Simulation summary

At the PET-MAD-S 1.6 (machine-learned potential) level, stannite CdCu₂Se₄Sn (I4̄2m) (uniaxial strain ∥ [001]: +1.5%) shows a mean atomic volume of 25 Å^3/atom. In the lab, unstrained CdCu2Se4Sn (I-42m) shows a volume of 24.26 Å³/atom (diffraction).
At the HSE06+D3(BJ) level, HfCl3Br (Pmn21) shows a lowest optical phonon frequency at Γ (imaginary shown as negative) of 32.72 cm^-1.